First-principles data

Task: estimate the DFT-PBEsol result for cubic sodium sulfide (pressure: 8 GPa) (remark: without LO-TO splitting).
Answer: top optical phonon 288 cm-1

Q: What does SevenNet-0 (machine-learned potential) give for Hf2Pd (I4/mmm) (remark: without LO-TO splitting)?
A: The top optical phonon is 153 cm-1.

Task: estimate the MACE-MPA-0 (machine-learned potential) result for NbMo3N4 (P-6m2) (remark: without LO-TO splitting).
Answer: top optical phonon 609 cm-1

Q: What does DFT-PBEsol give for coloradoite (mercury telluride) (remark: without LO-TO splitting)?
A: The top optical phonon is 110 cm-1.
Experiment gives HgTe (zinc blende, F-43m) a highest zone-centre phonon of 116 cm⁻¹ (film, 1.5 K, resonant Raman scattering).

Task: estimate the PET-OMAD-S (machine-learned potential) result for AgAl3 (Pm-3m) (remark: without LO-TO splitting).
Answer: top optical phonon 274 cm-1

Task: estimate the DFT-PBE result for AlB2-type TaB2 (P6/mmm) (remark: without LO-TO splitting).
Answer: top optical phonon 793 cm-1

Task: estimate the DFT-PBEsol result for LiBaAs (P-6m2) (pressure: 1.5 GPa) (remark: without LO-TO splitting).
Answer: top optical phonon 383 cm-1

Task: estimate the PET-OMAD-S (machine-learned potential) result for rock-salt PbSe (Fm-3m) (at 4 GPa) (remark: without LO-TO splitting).
Answer: top optical phonon 80 cm-1
In experiments on PbSe (Fm-3m) at ambient pressure, the zone-centre TO phonon is 44 cm⁻¹ (300 K).

Q: What does DFT-PBEsol give for niobium carbide (P-6m2) (remark: without LO-TO splitting)?
A: The top optical phonon is 513 cm-1.
When NbC (Fm-3m) is measured, the zone-centre TO phonon is 17 THz (zone-centre optical mode, TO and LO not distinguished).

Q: What does PET-OMAD-S (machine-learned potential) give for PdTe2 (P-3m1) (remark: without LO-TO splitting)?
A: The top optical phonon is 180 cm-1.

Task: estimate the DFT-PBEsol result for AuCd-type MoPt (remark: without LO-TO splitting).
Answer: top optical phonon 227 cm-1

Task: estimate the DFT-PBEsol result for NaZn3 (Pm-3m) (remark: without LO-TO splitting).
Answer: top optical phonon 242 cm-1

Q: What does DFT-PBEsol give for TiVSiGe (Cmm2) (remark: without LO-TO splitting)?
A: The top optical phonon is 388 cm-1.

Q: What does DFT-PBEsol give for Ti2NbCN2 (I4mm) (remark: without LO-TO splitting)?
A: The top optical phonon is 672 cm-1.

Task: estimate the PET-OMAD-S (machine-learned potential) result for polar lithium osmate (remark: without LO-TO splitting).
Answer: top optical phonon 686 cm-1

Q: What does DFT-PBEsol give for rock salt zinc oxide (remark: without LO-TO splitting)?
A: The top optical phonon is 236 cm-1.
When ZnO (P63mc) is measured, the highest zone-centre phonon is 551.7 cm⁻¹ (single crystal, 10 K, inelastic neutron scattering).

Task: estimate the DFT-PBE result for B2 PdCu (Pm-3m) (remark: without LO-TO splitting).
Answer: top optical phonon 210 cm-1

Q: What does GFN1-xTB (tight binding) give for aluminum arsenide (-0.75% equibiaxial strain in (110)) (remark: without LO-TO splitting)?
A: The top optical phonon is 345 cm-1.
As measured, unstrained AlAs (zinc blende, F-43m) has a highest zone-centre phonon of 363 cm⁻¹ (Raman).

Task: estimate the DFT-PBEsol result for ZrSiC2 (R3m) (remark: without LO-TO splitting).
Answer: top optical phonon 765 cm-1

Q: What does DFT-PBEsol give for PdIn (Pm-3m) (remark: without LO-TO splitting)?
A: The top optical phonon is 145 cm-1.

Task: estimate the DFT-PBEsol result for NaIn (Fd-3m) (remark: without LO-TO splitting).
Answer: top optical phonon 174 cm-1

Q: What does EAM (force field) give for Pt2CuAg (P4/mmm) (remark: without LO-TO splitting)?
A: The top optical phonon is 216 cm-1.

Task: estimate the DFT (r2SCAN) result for alpha-tin (Fd-3m) (remark: without LO-TO splitting).
Answer: top optical phonon 189 cm-1
In experiments on Sn (diamond cubic (alpha-Sn), Fd-3m), the highest zone-centre phonon is 198 cm⁻¹ (film, 300 K, Raman spectroscopy).

Task: estimate the DFT-PBEsol result for Ca3NGe (Pm-3m) (remark: without LO-TO splitting).
Answer: top optical phonon 348 cm-1